Experiment gives MoSi2 (I4/mmm) a volume of 13.42 Å³/atom (diffraction). We ran DFT-PBEsol on beta-MoSi2 and found that its cell volume per atom is 13 Å³ per atom.
We ran DFT-PBE on GeLaYO4 [I4mm] and found that its cell volume per atom is 15 Å³ per atom.
When HgCdSTe [P3m1] is calculated with DFT (LDA), the cell volume per atom is 29 Å³ per atom.
When TiMo4 [R-3m] (at 4 GPa) is calculated with DFT-PBEsol, the cell volume per atom is 15 Å³ per atom.
We ran SevenNet-l3i5 (machine-learned potential) on SrAl2ZrO6 [P4/mmm] and found that its cell volume per atom is 10 Å³ per atom.
We ran PW91 on ScNbMo2Fe2 [Imm2] (+1% uniaxial strain along [010]) and found that its cell volume per atom is 15 Å³ per atom.
When ordered Zr0.75Ti0.25O2 [Amm2] (under uniaxial strain of -1% in the [100] direction) is calculated with SevenNet-l3i5 (machine-learned potential), the cell volume per atom is 11 Å³ per atom.
We ran rev-vdW-DF2 on GeAs2S2Te2 [R3m] and found that its cell volume per atom is 24 Å³ per atom.
When ordered Hf0.8Zr0.2Se2 [P-3m1] is calculated with r2SCAN+D3(BJ), the cell volume per atom is 25 Å³ per atom.
We ran DFT-PBE on HfMo2N3 [P63/mmc] and found that its cell volume per atom is 11 Å³ per atom.
We ran optB88-vdW on monoclinic Cu2GeS3 and found that its cell volume per atom is 19 Å³ per atom.
When antiperovskite Co3InN is calculated with PET-OMat-S (machine-learned potential), the cell volume per atom is 11 Å³ per atom.
When TaMo3 [Cmmm] is calculated with DFT-PBE, the cell volume per atom is 16 Å³ per atom.
We ran PET-OMAD-S (machine-learned potential) on ordered In0.75Ga0.25As [R3m] and found that its cell volume per atom is 27 Å³ per atom.
We ran DFT-PBE on In3AsSb2 [P3m1] and found that its cell volume per atom is 35 Å³ per atom.
Experimentally, unstrained AgF (Fm-3m) has a volume of 14.89 Å³/atom (diffraction). We ran DFT-PBEsol on AgF [Pm-3m] ((001) biaxial strain, ε = +1%) and found that its cell volume per atom is 13 Å³ per atom.
As measured, unstrained Cs2HfI6 (Fm-3m) has a volume of 43.46 Å³/atom (diffraction). When Cs2HfI6 [Fm-3m] ((110) biaxial strain, ε = +3%) is calculated with PET-OMAD-S (machine-learned potential), the cell volume per atom is 44 Å³ per atom.
We ran GFN1-xTB (tight binding) on ordered Ge0.25Si0.75 [Cmcm] and found that its cell volume per atom is 23 Å³ per atom.
When Ta (Im-3m) is measured, the volume is 18.06 Å³/atom (diffraction). We ran DFT-PBEsol on α-Ta and found that its cell volume per atom is 18 Å³ per atom.
Measurements on BaF2 (Fm-3m) find a volume of 19.86 Å³/atom (diffraction). When frankdicksonite (BaF2) is calculated with PET-OMat-S (machine-learned potential), the cell volume per atom is 21 Å³ per atom.
When Al5PAs4 [I-4] (-3% biaxial strain in the (001) plane) is calculated with DFT-PBEsol, the cell volume per atom is 22 Å³ per atom.
We ran PET-OMat-S (machine-learned potential) on Sr3CrN3 [P63/m] (at 2.5 GPa) and found that its cell volume per atom is 19 Å³ per atom.
When NiAl6 [R-3m] ((0001) biaxial strain, ε = -1.2%) is calculated with SevenNet-l3i5 (machine-learned potential), the cell volume per atom is 15 Å³ per atom.
We ran PBE+D3(BJ) on Mo2PS2 [R-3m] (at 4.5 GPa) and found that its cell volume per atom is 15 Å³ per atom.